First-principles data

crystal  symmetry  experiment  functional  result
SrMg2N2  P-3m1  -  HSE06  calculated direct band gap 2.95 eV; bandgap calculated with spin–orbit coupling (SOC) 2.94 eV; density 3.83 g/cm3; energy above the lowest-energy combination of other phases -22 meV atom⁻¹
NaMn2(PO4)(P2O7)  C2/c  -  HSE06  calculated direct band gap 2.95 eV
MgSc2Se4 spinel  -  band gap 2.3 eV (powder, optical absorption), optical gap 2.3 eV (a weak edge, below a stronger one near 2.8 eV, at 295 K, from a Tauc plot of absorption, on a powder)  HSE06  calculated direct band gap 2.03 eV; bandgap calculated with spin–orbit coupling (SOC) 1.88 eV
Cu2HgGeTeS3  Cm  -  HSE06  calculated direct band gap 0.91 eV; density 5.84 g/cm3; energy above the lowest-energy combination of other phases 61 meV atom⁻¹